Computed values

Formula & Symmetry & System & Theory & Remark & Result & experiment \\
\hline
(20-21) V4SbTe3 surface & P6_3/mmc, No. 194 & - & r2SCAN+rVV10 & - & surface energy 0.89 J/m² & - \\
Sn2AuSiAs3 & Pc, No. 7 & - & r2SCAN+rVV10 & - & energy of formation -0.07 eV per atom & - \\
Ca4HfAs4 & P-43n & - & r2SCAN meta-GGA & - & volume 27.4 Å³ per atom & - \\
Cu3BiRb2F11 & Cm, No. 8 & - & r2SCAN+U & - & net moment 0.00 μB per atom & - \\
VNaSe2 & R-3m, No. 166 & double counting: following, bands: r2scan, kelvin: 600 & r2SCAN+DMFT at 600 K & - & share of one kind of magnetic ion in the states at the poorer edge of the gap by DMFT 80 % & - \\
VSiO3 & R-3, No. 148 & - & r2SCAN+U & - & energy of formation -2.65 eV per atom & - \\
PdF4 & C2, No. 5 & - & r2SCAN+rVV10 & - & volume 12.0 Å³ per atom & PdF4 (Fdd2): volume = 12.57 Å³/atom (diffraction) \\
GaThSi & I4_1md, No. 109 & - & r2SCAN meta-GGA & - & shear modulus 42 GPa; Young's modulus 111 GPa & - \\
Ti5Fe2C5Sb & P4/mmm & - & DFT (PBEsol) & - & largest atomic moment 1.02 μB; magnetisation 0.00 T; size of the spin polarisation at Fermi level 0.00 %; lead of parallel spins over the best other order -34 meV per magnetic atom & - \\
CuCaO2 & C2/m, No. 12 & - & r2SCAN+U & - & density 4.64 g/cm³; energy above competing phases 47 meV/atom & - \\
Cu2Se3 & P-1, No. 2 & - & r2SCAN+rVV10 & - & net moment 0.00 μB per atom & - \\
VAlO3 & R3c, No. 161 & double counting: following, bands: pbesol, kelvin: 600 & PBEsol+DMFT at 600 K, paramagnetic & - & gap of the paramagnet by DMFT 1.1 eV; paramagnet's largest lasting local moment along one axis by DMFT 1.96 μB; largest instantaneous local moment along one axis by DMFT 2.15 μB & - \\
TiCa2O4 & Pnma, No. 62 & spin-restricted & r2SCAN meta-GGA & - & volume 14.8 Å³ per atom & - \\
B2S & P-3m1, No. 164 & - & r2SCAN meta-GGA & - & energy of formation 0.07 eV per atom & - \\
TiSr2GeO6 & Fm-3m, No. 225 & - & r2SCAN meta-GGA & - & net moment 0.00 μB per atom & - \\
ZrHPO4F2 & P-1, No. 2 & - & r2SCAN+rVV10 & - & bulk modulus 29 GPa & - \\
Co2Zr6C5N & Pmmm, No. 47 & - & DFT (PBEsol) & - & energy of formation -0.89 eV per atom & - \\
YTi15O24 & P1 & - & r2SCAN+U & - & density 4.38 g/cm³; energy above competing phases 13 meV/atom & - \\
Be8Co2MgSi & P-4m2, No. 115 & double counting: fixed, bands: r2scan, kelvin: 600 & r2SCAN+DMFT at 600 K with a fixed double counting, paramagnetic & - & paramagnet's gap by DMFT 0.0 eV; mass enhancement by DMFT 1.13 & - \\
PdNiSi & Pnma, No. 62 & - & r2SCAN meta-GGA & - & volume 12.4 Å³ per atom & - \\
VBiO4 & Ama2, No. 40 & - & r2SCAN meta-GGA & - & volume 17.9 Å³ per atom & VBiO4 (Pbcn): volume = 13.44 Å³/atom (diffraction) \\
Rh2CuO6 & Pnnm, No. 58 & - & r2SCAN+U+rVV10 & - & energy of formation -0.79 eV per atom & - \\
Pt2MnB & R3m, No. 160 & - & r2SCAN meta-GGA & - & shear modulus 49 GPa; Young's modulus 136 GPa & - \\
CoMn2O5 & P21 & - & r2SCAN+U & - & density 5.01 g/cm³; energy above competing phases 13 meV/atom & - \\
(001) Al3MnTi4 surface & P4/mmm, No. 123 & - & r2SCAN meta-GGA & - & surface energy 2.10 J/m² & - \\
(001) SnHgAs2 surface & I-42d, No. 122 & - & r2SCAN+rVV10 & - & surface energy 0.61 J/m² & - \\
Cr6Co3NiSi2C2 & R-3m & (01-12) surface & r2SCAN meta-GGA & - & surface energy 2.87 J/m² & - \\
Zr2ThS6 & P31m, No. 157 & - & r2SCAN+rVV10 & - & volume 24.9 Å³ per atom & - \\
PtY2P2S & P2_1/m, No. 11 & - & r2SCAN+rVV10 & - & volume 20.0 Å³ per atom & - \\
Pd5MgP4 & Pnnm, No. 58 & - & r2SCAN+rVV10 & - & density 7.24 g/cm³; energy above competing phases 113 meV/atom; cohesive energy 4.29 eV/atom; states at Fermi level 0.27 per eV per atom & - \\
Ga2ZnCuMn4 & R-3m, No. 166 & - & r2SCAN meta-GGA & the magnetic order is undecided & largest atomic moment 3.72 μB; magnetisation 0.00 T; size of the spin polarisation at Fermi level 0.00 %; lead of parallel spins over the best other order -2 meV per magnetic atom & - \\
PdCoMgO3 & P2/m, No. 10 & - & r2SCAN+U & - & net moment 0.00 μB per atom & - \\